Computed values

As measured, the (11-20) surface of ScB2 (P6/mmm) has a work function of 5 eV (single crystal, (11-20) face, synchrotron X-ray photoemission). According to GGA-PBEsol, a (11-20)-oriented AlB2-type scandium diboride surface (slab thickness = 6.3 Å) has a work function Φ of 3.88 eV.
According to r²SCAN, Co3NiSi8 (space group I4/mmm) has an electronic density of states near the Fermi level (within about 0.4 eV) of 0.251 states/eV per atom.
According to GGA-PBEsol, a thin (11-20)-oriented layer of GaAl2Sb3 (thickness ≈ 9 Å, indexed as {110} in the underlying cubic cell) has an EA of 4.17 eV.
At the PET-MAD-S 1.6 (machine-learned potential) level, Sc2PCl3 (space group P4/mmm, tetragonal) shows a ΔEf of -1.91 eV/atom.